Formula; Symmetry; Case; experiment; Theory; Remark; Result
SnV7; I4/mmm; (100) surface plane, 6.4 Å film; -; HSE06; -; electronic density of states near the Fermi level (within about 0.2 eV) 1.040 states/eV per atom
SrNbO3; R-3c; (11-20) surface, 11.4 Å film; -; HSE06; doubtful: it includes the strain energy of another functional's geometry; surface energy γ 1.34 J/m²
BaK2S4Th; P2/m; neutral Kr at an interstitial site, 32-atom cell, from the pure elements; -; r²SCAN+rVV10; -; defect formation energy 1.95 eV
NbO-type tungsten mononitride; -; (110) surface plane, 6.7 Å film; -; PBEsol; -; theoretical bandgap energy 0.00 eV
Au2MgMn; P4/mmm; (110) surface plane, 4.5 Å film; -; BLYP; -; maximum atom-resolved spin moment 4.154 μB
Ni2AuCu; I-4m2; (100) surface, 3.7 Å film; -; r²SCAN; -; "electronic density of states near the Fermi level (within about 0.2 eV) 0.664 states/eV per atom; DOS spin polarization near EF -51.58 %; maximum atom-resolved spin moment 0.850 μB"
cobalt digermanide; I4/mcm; (101) surface plane, 5.6 Å film; -; LDA; doubtful: it includes the strain energy of another functional's geometry; surface energy γ 1.30 J/m²
GaIY; P-3m1; -; -; optB88-vdW; -; mean atomic volume 29.1 Å³ per atom
H-phase AlCTi2; -; Sc-on-Ti substitution, 1 in 16; -; MS-B86bl; doubtful: it includes the strain energy of another functional's geometry; substitution energy E_sub 0.80 eV
AgCu2I4; I-4; -; -; HSE06; -; electronic density of states near the Fermi level (within about 0.4 eV) 0.615 states/eV per atom
LaPt2Zn2; P2/m; -; -; r²SCAN; -; "lattice parameter a 4.147 angstrom; lattice parameter b 4.166 angstrom; lattice constant c 5.668 angstrom"
zinc tellurite; Pnma; -; ZnTeO3 (Pbca): volume = 14.46 Å³/atom (diffraction); HSE06; -; mean atomic volume 12.3 Å³ per atom
BeTe2Zn; Pmc2_1; (010) surface plane, 7.1 Å film; -; r²SCAN+rVV10; -; E_vac − E_CBM 3.06 eV
La2LuO6Y; P2_1/c; -; -; PBEsol; -; "orientationally averaged electronic relative permittivity εr,∞ 4.717; mean long-wavelength refractive index 2.172"
Pd3Rh; Pm-3m; neutral Rh vacancy, 32-atom cell; -; r²SCAN; -; "mean outward relaxation of the nearest neighbours around the defect -0.017 angstrom; greatest distance moved by any host atom 0.017 angstrom"
Pt2PdGe4; R-3m; -; -; PET-MAD-S 1.6 (machine-learned potential); -; softest optical mode frequency at q = 0 (negative if unstable) 46.13 cm^-1